HSE06@PBE run on ZnSn₂O₅ (No. 63) finished: calculated min. direct gap = 2.709 eV
DFT-PBEsol run on Pb₄SnSe₅(100) slab (No. 139), thickness t = 8.8 Å finished: calculated min. direct gap = 0.877 eV
PBE+D4 run on As2Se3 (C2/m) finished: calculated min. direct gap = 0.649 eV [experiment: As2Se3 (phase not stated): smallest direct gap = 2.2 eV (single crystal, optical absorption and photoconduction)]
HSE06@PBE run on CdSnO₃, (0001) surface slab, approximately 15 Å thick, indexed in the ordered unit cell, with Mg on the outermost Cd sites finished: calculated min. direct gap = 3.304 eV
DFT-HSE06 run on ordered GaTe₀.₅Se₀.₅ (No. 164), two-dimensional crystal, 2 layers thick finished: calculated min. direct gap = 1.884 eV [experiment: GaTe0.5Se0.5 (alloy, monoclinic, C2/m): band gap = 1.8 eV (nanostructure, photoluminescence)]
HSE06@PBE run on Sn₂PbSeTe₂ (No. 156) finished: calculated min. direct gap = 0.195 eV
HSE06@PBE run on NaCl-type NaBr(110) slab, thickness t = 8.4 Å finished: calculated min. direct gap = 4.825 eV [experiment: bulk NaBr (NaCl structure, Fm-3m): band gap = 7.5 eV]
DFT (LDA) run on ordered In₀.₂Ga₀.₈As(100) slab (No. 82), thickness t = 9.1 Å finished: calculated min. direct gap = 0.913 eV [experiment: In0.2Ga0.8As (alloy, F-43m): band gap = 1.13 eV (film, 300 K, direct; epitaxial single crystal on (100) GaAs, n = 1e17-1e18 cm-3, electroreflectance)]
DFT-r2SCAN run on ε-InSe (No. 187), two-dimensional crystal, number of layers: 1 finished: calculated min. direct gap = 2.109 eV [experiment: InSe (P-6m2): optical gap = 1.9 eV (film, 2 layers, 300 K, photoluminescence)]
DFT-PBE run on ordered Sn₀.₅Ge₀.₅Se₀.₅Te₀.₅(112̄0) slab (No. 160), thickness t = 14.9 Å finished: calculated min. direct gap = 0.587 eV
DFT (LDA) run on SnSi₂Ge₃(112̄0) slab (No. 156), 6.0-Å-thick slab passivated with hydrogen finished: calculated min. direct gap = 1.385 eV
HSE06@PBE run on In₂SbI (No. 186), two-dimensional crystal, 2 layers thick finished: calculated min. direct gap = 1.304 eV
DFT (LDA) run on Sc2O3 (P-3m1), (0001) surface, 5.5 Å film finished: calculated min. direct gap = 3.896 eV [experiment: bulk Sc2O3 (Ia-3): band gap = 6.3 eV]
DFT-PBE run on Ta₂O₅(100) slab (No. 59), thickness t = 9.7 Å finished: calculated min. direct gap = 2.316 eV [experiment: bulk Ta2O5 (Amm2): band gap = 4.0 eV (powder, diffuse reflectance)]
HSE06@PBE run on ordered ZnS₀.₅Se₀.₅ (No. 156) finished: calculated min. direct gap = 2.646 eV
DFT-PBE run on InGaAlP3 (P3m1), (11-20) surface, 7.9 Å film finished: calculated min. direct gap = 1.605 eV